{"compound": "RbGa3 intermetallic", "space_group": "I-4m2, #119", "system": "(101) facet", "method": "r²SCAN+rVV10", "remark": "may be polar", "specific surface energy [J/m2]": 0.59}
{"compound": "calcium tin nitride (Ca7SnN6)", "space_group": "Ibam, #72", "system": "Os-for-Sn substitution", "method": "the study of a defect (r²SCAN, against HSE06's band edges, with one trapped carrier's self-interaction removed)", "defect formation energy for a midgap Fermi level, minimized over the allowed atomic chemical potentials [eV]": -0.32}
{"compound": "Zr9O2N4 (0001) surface", "space_group": "P-3c1, #165", "method": "RPA, on RPBE's structures", "E_ads^RPA(CO) [eV]": -2.28}
{"compound": "zinc telluride (ZnTe)", "space_group": "F-43m, #216", "system": "(110) facet", "method": "the study of adsorption in HSE06 (starting from r²SCAN+rVV10's structures)", "adsorption energy E_ads of O at the HSE06 level [eV]": 2.19, "adsorption energy E_ads of S at the HSE06 level [eV]": 0.86, "HSE06 adsorption energy of O relative to that of S [eV]": 1.33}
{"compound": "zircon (ZrSiO4)", "method": "DFT (r2SCAN)", "ρ [g/cm^3]": 4.63, "energy relative to competing phases [meV atom⁻¹]": -40, "atomisation energy per atom [eV atom⁻¹]": 7.04, "expt.": "density 4670 kg/m³ (zircon)"}
{"compound": "rubidium barium strontium oxide (RbBa7Sr8O16)", "space_group": "C2/m, #12", "method": "r²SCAN0", "calculated band gap Eg [eV]": 0.77}
{"compound": "Ti3GeO8", "space_group": "Cmmm, #65", "method": "r²SCAN+rVV10", "compression modulus [GPa]": 245}
{"compound": "cesium strontium fluoride (Cs3Sr2F7)", "space_group": "I4/mmm, #139", "method": "an estimate of Ce³⁺'s light (PBEsol ΔSCF and a learned potential's force constants)", "predicted Stokes shift ΔS of the Ce³⁺ activator [eV]": 0.21, "estimated FWHM of each of the two Ce³⁺ emission bands at room temperature [meV]": 186}
{"compound": "Zn2SiS4", "space_group": "I-42m, #121", "method": "r²SCAN+U, scaled to measurement", "r2SCAN+U-derived photon energy of Mn(II) emission [eV]": 2.00}
{"compound": "Tc4Al3 intermetallic", "space_group": "I4/mmm, #139", "system": "(001) facet", "method": "DFT (r2SCAN)", "vacuum work function [eV]": 2.78}
{"compound": "InMo3Te3", "space_group": "P63/m", "method": "DFT (r2SCAN)", "heat of formation [eV atom⁻¹]": -0.30}
{"compound": "Zr2Al3", "space_group": "Fdd2", "system": "(100) surface", "method": "r²SCAN+rVV10", "vacuum work function [eV]": 3.91}
{"compound": "zirconium tantalum carbide (Zr2TaC2)", "space_group": "P3m1, #156", "method": "DFT (r2SCAN)", "atomic volume [A^3/atom]": 14.6}
{"compound": "Cd4SeS3", "space_group": "Pmn2_1, #31", "system": "Cu-for-Cd substitution", "method": "the study of a defect (r²SCAN+rVV10, against HSE06's band edges)", "defect formation energy for a midgap Fermi level, minimized over the allowed atomic chemical potentials [eV]": 0.71}
{"compound": "LiBiMgO4", "space_group": "Imma", "method": "DFT (r2SCAN)", "total magnetic moment per atom [μ_B/atom]": 0.00}
{"compound": "Co3Ir2", "space_group": "C2/m", "method": "DFT (r2SCAN)", "compression modulus [GPa]": 214}